Computed values

Calculations on AgAlB4 (P6/mmm, No. 191) with PBEsol (remark: without LO-TO splitting) yield a top optical phonon of 818 cm⁻¹.
With PBEsol, we obtain for Pt2Cu3 (R-3m, No. 166) (remark: without LO-TO splitting) a top optical phonon of 255 cm⁻¹.
Calculations on HgCd3Se4 (P-43m, No. 215) with Stillinger-Weber (force field) (remark: without LO-TO splitting) yield a top optical phonon of 252 cm⁻¹.
With PET-OMat-S (machine-learned potential), we obtain for NiAu (P4/nmm, No. 129) (at 2 GPa) (remark: without LO-TO splitting) a top optical phonon of 238 cm⁻¹.
With PBEsol, we obtain for CuAg2SnTe4 (I-42m) (remark: without LO-TO splitting) a top optical phonon of 186 cm⁻¹.
Calculations on Ba3Sr4O7 (Immm, No. 71) with r²SCAN (remark: without LO-TO splitting) yield a top optical phonon of 441 cm⁻¹.
Calculations on Cs3Ag2Br (P4/mmm, No. 123) with r²SCAN (remark: without LO-TO splitting) yield a top optical phonon of 81 cm⁻¹.
With PET-OMat-S (machine-learned potential), we obtain for HfGa7 (Fm-3m, No. 225) (remark: without LO-TO splitting) a top optical phonon of 205 cm⁻¹.
With r2SCAN+rVV10, we obtain for WOF4 (I4) (remark: without LO-TO splitting) a top optical phonon of 896 cm⁻¹.
With PBEsol, we obtain for LiCu2SbS4 (I-42m, No. 121) (on the lattice of LiCu2BiS4) (remark: without LO-TO splitting) a top optical phonon of 368 cm⁻¹.
With r²SCAN, we obtain for FeSb2 (I4/mcm) (on the lattice of FeBi2) (remark: without LO-TO splitting) a top optical phonon of 105 cm⁻¹. In the lab, FeSb2 (Pnnm) shows a highest zone-centre phonon of 277 cm⁻¹ (at 5 K, by infrared reflectance, on a single crystal).
With r²SCAN, we obtain for BaBeSiO4 (Cm, No. 8) (remark: without LO-TO splitting) a top optical phonon of 977 cm⁻¹.